Task: estimate the HSE06 result for tetragonal Ga2PdV (P4/mmm, no. 123) (remark: without LO-TO splitting).
Answer: highest-frequency Γ mode without LO–TO splitting 272 cm-1

Q: What does PBEsol+SOC give for tetragonal IrTa (P4/mmm, no. 123)?
A: The lowest q = 0 optical phonon frequency ν_opt (minus sign if imaginary) is 125.4 cm-1.

Q: What does PBEsol give for V4GePN2 (P-6m2) (remark: without LO-TO splitting)?
A: The highest-frequency Γ mode without LO–TO splitting is 603 cm-1.

Task: estimate the HSE06 result for InHCl (I4/mmm) (at 2 GPa).
Answer: a-axis lattice constant 4.161 Å and longest center-to-vertex distance in the Cl coordination polyhedron 3.072 Å

Q: What does BEEF-vdW give for NiCN2 (P-6m2) (at 8 GPa)?
A: The magnetization M is 0.00 μB per atom.

Task: estimate the PBEsol result for tetragonal Cu3ScMg2 (P4/mmm, no. 123) (on the lattice of Mg2ScPd3) (remark: without LO-TO splitting).
Answer: highest-frequency Γ mode without LO–TO splitting 267 cm-1

Q: What does PBEsol give for tetragonal RhLa2Se (P4/mmm, no. 123)?
A: The average volume per atom is 26.3 Å³/atom.

Q: What does HSE06 give for rhombohedral zinc silicon diarsenide (ZnSiAs2) (R3m, no. 160)?
A: The average volume per atom is 22.0 Å³/atom.

When unstrained CuAlO2 (R-3m) is measured, the volume is 10.04 Å³/atom (diffraction).
Task: estimate the PBEsol result for delafossite copper aluminum dioxide (R-3m, no. 166) (+1% uniaxial strain along [0001]).
Answer: average volume per atom 10.0 Å³/atom

Q: What does PBEsol give for rhombohedral ScNa2O6Cl (R-3, no. 148)?
A: The elastic stiffness c13 is 80.43 GPa, the elastic stiffness c33 is 233.5 GPa, the elastic stiffness c44 is 75.87 GPa, the Poisson's ratio (Voigt–Reuss–Hill average) is 0.260, the longitudinal sound speed in the polycrystalline material is 8.148 km/s and the transverse acoustic velocity vT in polycrystalline form is 4.642 km/s.

Task: estimate the PBEsol+D3 result for monoclinic SnCl3 (C2/m, no. 12) (at 4 GPa) (remark: doubtful: the cells may differ in a second way, such as a distortion that only some of them made, so their differences needn't come from the stated change).
Answer: average volume per atom 23.3 Å³/atom

Task: estimate the r2SCAN result for hexagonal AlLaCO (P63mc, no. 186).
Answer: E_f -1.62 eV/atom

Task: estimate the PET-MAD-S 1.6+D3(BJ) (machine-learned potential) result for monoclinic SbBiTeSe2 (Cm, no. 8).
Answer: E_f -0.30 eV/atom

Q: What does PET-OMAD-S (machine-learned potential) give for NiAs-type cobalt monoantimonide?
A: The K0 is 136 GPa.

Q: What does r2SCAN+D3(BJ)-ATM give for tetragonal LiRbTeO4 (I-4, no. 82) (remark: without LO-TO splitting)?
A: The highest-frequency Γ mode without LO–TO splitting is 806 cm-1.

Task: estimate the r2SCAN result for orthorhombic NaSrBa2 (Cmmm, no. 65) (on the lattice of Ba2SrCa).
Answer: electronic DOS in a window of about ±0.2 eV centered on the Fermi energy 1.250 states/eV per atom, direction-averaged ωp 2.634 eV and orientationally averaged ρλ figure of merit 28.31 10⁻¹⁶ Ω m²